Task: estimate the hybrid DFT (HSE06) result for InRh4Sc2Zn (space group C2/m, monoclinic).
Answer: density of states N(E) averaged over approximately E_F ± 0.4 eV 0.259 states/eV per atom

Task: estimate the MACE-MPA-0 (machine-learned potential) result for Au substituting for Co (AuCo) (site 5 of 5) in Co14IrNi (space group P4/mmm, tetragonal) (1 in 28).
Answer: ΔE_sub 0.88 eV

Task: estimate the MACE-MPA-0 (machine-learned potential) result for Co2Ni5Pd2 (space group C2/m, monoclinic).
Answer: incompressibility 193 GPa

In experiments on ZnO2 (Pa-3), the band gap is 4.6 eV (nanostructure, optical absorption).
Q: What does hybrid DFT (HSE06) give for P substituting for O in ZnO2 (space group Pa-3) (1 in 32)?
A: The calculated max. energy gap near E_F is 2.412 eV, the calculated electronic gap between occupied and empty levels is 0.718 eV, the net spin magnetisation per cell is 1 μ_B and the largest local magnetic moment (spin contribution) is 0.250 μ_B.